{"formula": "LiLa2FeO6", "sg": "R-3", "xc": "HSE06", "average volume per atom [Å³/atom]": 11.2}
{"formula": "Mn₅O₆(P₂O₇)", "sg": "P1̄", "xc": "r²SCAN", "density [g cm⁻³]": 3.16, "E_compound − E_competing phases [meV atom⁻¹]": 133, "cohesive energy [eV per atom]": 5.06}
{"formula": "Fe2Sc3Ga3S12", "sg": "P63", "xc": "r²SCAN", "formation energy [eV per atom]": -1.20}
{"formula": "CsCrF₄", "sg": "P4/mmm", "xc": "r2SCAN+U", "magnetization M [Bohr magnetons per atom]": 0.00}
{"formula": "FeSe", "sg": "Pnma", "xc": "r²SCAN", "magnetization M [Bohr magnetons per atom]": 0.00}
{"formula": "Ag₂InGaS₄", "sg": "I4̄", "xc": "r2SCANh", "formation energy [eV per atom]": -0.64}
{"formula": "NiRhZnGa", "sg": "F4̄3m", "xc": "r²SCAN", "magnetization M [Bohr magnetons per atom]": 0.00}
{"formula": "MoSbSe₂", "sg": "P3m1", "xc": "r2SCAN+rVV10", "first-step mass loss due to Se release [%]": 18.0}
{"formula": "Tl₂(BF₄)F", "sg": "I4̄2m", "xc": "HSE06", "computed band gap [eV]": 2.87}
{"formula": "K₂Si₅S₁₁", "sg": "P1", "xc": "G0W0 from r2SCAN, before the exciton", "computed fundamental gap from G0W0 without electron–hole interaction [eV]": 4.27}
{"formula": "rhodium monosilicide (RhSi)", "sg": "P4/mmm", "measured": "RhSi (P213): formation enthalpy -122.17 kJ/mol; RhSi (P21/c): volume 13.04 Å³/atom (diffraction)", "xc": "a learned potential, on a structure that the potential relaxed and DFT didn't", "mean atomic volume of the structure optimised with a machine-learned potential and not with DFT [Å³/atom]": 12.70, "MLIP formation energy (MLIP-relaxed structure, no DFT relaxation) [eV per atom]": -0.544, "MLP-predicted formation energy with respect to competing phases for a structure relaxed by the MLP only, without DFT [meV atom⁻¹]": 288}
{"formula": "V₃Fe₂Si₃N", "sg": "P6₃/mcm", "xc": "GGA-PBEsol", "average volume per atom [Å³/atom]": 10.9}